Calculated properties

Formula, Space group, System, Theory, Remark, Result, experiment
B3Al4NAs6, Cm, "In-on-B substitution (site 1 of 3), 1 in 9", PET-OMAD-S (machine-learned potential), -, substitution energy E_sub -0.6 eV, -
CaZn3F8, Pm-3m, -, revPBE, -, V/N 12 Å3/atom, -
MgCdZn2S4(11-20), P3m1, 7.8 Å film, GGA-PBEsol, -, electron affinity (EA) 3.7 eV, -
LaLu3Zr4O14, R-3m, -, GGA-PBEsol, -, calculated energy band gap 2.6 eV, -
baddeleyite titanium dioxide(001), -, 10.0 Å film, GGA-PBE, -, VBM depth below vacuum 7.6 eV, "TiO2 (P42/mnm): ionisation energy 7.57 eV (single crystal, (001) face, UPS work function plus XPS valence-band edge)"
Heusler FeCo2In, Fm-3m, -, GGA-PBEsol, -, V/N 13 Å3/atom, volume 11.67 Å³/atom (diffraction)
ferroelectric sodium nitrite, -, -, GGA-PBEsol, -, cell parameter a 3.547 Å; unit-cell parameter b 5.417 Å; c lattice constant 5.519 Å, "a = 3.518, b = 5.382, c = 5.535 Å (120 K, on the paper's own axes)"
Na8Tl2Cl3F5Br2, Pm, -, GGA-PBEsol, -, D_calc 3.954 g/cm3; average nearest-neighbour interatomic distance 2.467 Å; cell parameter a 6.466 Å; unit-cell parameter b 3.685 Å; c lattice constant 17.10 Å; conventional-cell β 100.4 deg, -
Pb3BrI5, P3m1, -, rVV10, -, cell parameter a 4.584 Å; c lattice constant 20.64 Å, -
AlInGa2O6, R3, -, MACE-MPA-0 (machine-learned potential), -, heat of formation -2.2 eV atom⁻¹, -
HfZrN2, P-6m2, -, GGA-PBE, -, electronic density of states near the Fermi level (within about 0.2 eV) 0.270 states/eV per atom; GH 151.7 GPa; polycrystalline Young's modulus (Hill) 379.6 GPa; elastic stiffness c11 494.6 GPa; elastic stiffness c12 143.3 GPa; elastic stiffness c13 120.0 GPa, -
Ge2Sn3, C2/m, "neutral missing Sn atom (next to 4 Sn), 30-atom cell, Sn-rich", revPBE+D3(BJ), doubtful: it includes the strain energy of another functional's geometry, formation energy 1.2 eV, -
lanthanum lutetium oxide (LaLuO3), P3m1, "(11-20)-oriented surface, 7.5 Å film", GGA-PBEsol, -, average nearest-neighbour interatomic distance 2.177 Å; separation of the film's two opposite outermost atomic planes 5.949 Å; minimum nearest-neighbour distance 2.102 Å, -
FeAs2, Pnnm, -, WC, -, calculated lowest direct bandgap 0.425 eV, -
cubic Laves phase NbCr2, -, "Mo-on-Cr substitution, 1 in 16", GGA-PBE, doubtful, electronic density of states near the Fermi level (within about 0.4 eV) 1.045 states/eV per atom, -
SnSiO4, Cmmm, "neutral missing Sn atom, 24-atom cell, from the pure elements", WC, doubtful: it includes the strain energy of another functional's geometry, formation energy 8.6 eV, -
CrCo, P4/mmm, "(110) surface, 5.2 Å film", GGA-PBEsol, doubtful, average nearest-neighbour interatomic distance 2.397 Å; separation of the film's two opposite outermost atomic planes 3.353 Å; minimum nearest-neighbour distance 2.389 Å, -
BiSbI3Br3, -, sheet, HSEsol, -, calculated energy band gap 3.0 eV, -
Hf4Ta2In5, C2/c, -, r²SCAN, doubtful: it includes the strain energy of another functional's geometry, heat of formation -0.1 eV atom⁻¹, -
TiIrSi2, P21/m, "(001) surface, 6.0 Å film", r²SCAN, -, vacuum work function 5.0 eV, -
Cr3FeO6, R3, "neutral Li at an interstitial site, 40-atom cell", GGA-PBE, -, total spin moment per cell 7 μ_B; highest spin magnetic moment among all atomic sites 3.725 μ_B, -
K4NaCl5, R-3m, "(11-20) surface, 6.6 Å film", WC, -, VBM depth below vacuum 5.3 eV, -
NbMo5(010), Cmmm, 4.5 Å film, GGA-PBEsol, -, specific surface energy 2.9 J/m2, -
Ga3Te2Se, Cm, "sheet, 2 layers", MACE-MPA-0+D3(BJ) (machine-learned potential), -, cleavage energy 0.3 J/m2, -